According to GGA-PBEsol, LiF (space group Fm-3m) has a calculated smallest direct gap of 9.141 eV. In the lab, it shows an optical gap of 12.61 eV (at an unstated temperature).
At the r²SCAN level, hcp Hf (space group P6_3/mmc) shows a density of states within about 0.2 eV of the Fermi level of 0.671 states/eV per atom.
At the GGA-PBEsol level, W5Ti3 (space group R32) shows an energy of formation of 0.05 eV per atom.
According to PET-OMAD-S (machine-learned potential), Ta2RuCu (space group P4mm) has a shear modulus (Hill average) of 73.90 GPa, a Young's modulus (Hill average) of 199.2 GPa, an elastic constant C11 of 267.2 GPa, an elastic constant C12 of 214.7 GPa, an elastic constant C13 of 172.8 GPa and an elastic constant C33 of 308.0 GPa.